Computed values

Calculations on rhombohedral Bi8Se9 in R-3m with r2SCAN+rVV10 yield a V/N of 30 Å³ per atom.
With r2SCAN, we obtain for tetragonal UZrC2 in I4_1/amd a V/N of 14 Å³ per atom.
Calculations on orthorhombic Sc2SbSe in Pbam with r2SCAN yield a V/N of 23 Å³ per atom.
Calculations on orthorhombic CsBa2Au3 in Cmcm with r2SCAN yield a V/N of 36 Å³ per atom.
Calculations on trigonal Sr3LaH9 in P3m1 with r2SCAN yield a V/N of 15 Å³ per atom.
Calculations on tetragonal YCoSi in P4/nmm with r2SCAN yield a V/N of 18 Å³ per atom.
With r2SCAN, we obtain for W4Ni5Pt3 in P2 a V/N of 13 Å³ per atom.
Calculations on rhombohedral Hf7B10N2 in R-3m with r2SCAN yield a V/N of 10 Å³ per atom.
With r2SCAN, we obtain for tetragonal InTi2N2 in P4/nmm a V/N of 13 Å³ per atom.
With r2SCAN, we obtain for monoclinic LiCaCd3InO6 in C2 a V/N of 12 Å³ per atom.
Calculations on rhombohedral NaNi2Pt4Au3 in R-3m with r2SCAN yield a V/N of 15 Å³ per atom.
With r2SCAN, we obtain for rhombohedral ZnHfZrN3 in R3m a V/N of 13 Å³ per atom.
Calculations on orthorhombic Ni31MnO32 in Immm with r2SCAN+U yield a V/N of 9 Å³ per atom.
Calculations on tetragonal Nb6AlBi in P4/mmm with PBEsol yield a V/N of 19 Å³ per atom.
Calculations on tetragonal CsHf8Zn2Bi4 in P4/mmm with r2SCAN+rVV10 yield a V/N of 26 Å³ per atom.
With r2SCAN, we obtain for monoclinic NaY5W12O32 in Pm a V/N of 12 Å³ per atom.
Calculations on orthorhombic CsCuThTe3 in Cmcm with r2SCAN yield a V/N of 37 Å³ per atom.
Calculations on Sc3SiB4 in Pmmm with r2SCAN yield a V/N of 12 Å³ per atom.
Calculations on tetragonal Ni(dca)2 in P4_2/mnm with r2SCAN yield a V/N of 15 Å³ per atom.
Calculations on orthorhombic UZr3C4 in Cmmm with r2SCAN yield a V/N of 14 Å³ per atom.
With r2SCAN, we obtain for orthorhombic HfTa2C3 in Pmmn a V/N of 11 Å³ per atom.
Calculations on orthorhombic CoNi9 in Cmcm with r2SCAN yield a V/N of 11 Å³ per atom.
With r2SCAN, we obtain for Th3MnSi5 in P-62c a V/N of 21 Å³ per atom.
Calculations on orthorhombic Rb6Al3H4F11 in Pmmm with r2SCAN yield a V/N of 18 Å³ per atom.
Calculations on TiPt6Sb in R-3m (no spin) with r2SCAN yield a V/N of 16 Å³ per atom.
With r2SCAN, we obtain for BaAgGe in P63/mmc a V/N of 29 Å³ per atom.
With r2SCAN, we obtain for tetragonal Cs3KLi2(PO4)2 in P-4 a V/N of 16 Å³ per atom.
Calculations on rhombohedral SrMg3Hf4O12 in R3 with r2SCAN yield a V/N of 12 Å³ per atom.
With r2SCAN, we obtain for tetragonal LaNi2Si2 in I4/mmm a V/N of 16 Å³ per atom.
With r2SCAN+rVV10, we obtain for SiO2 in C2/m (no spin) a V/N of 14 Å³ per atom. Experimentally, SiO2 (P3121) has a volume of 12.58 Å³/atom (diffraction).
Calculations on Ra7Ba25O32 in Pm-3m with r2SCAN yield a V/N of 22 Å³ per atom.
Calculations on trigonal Y4(P2Se6)3 in P321 with HSE06 yield a V/N of 33 Å³ per atom.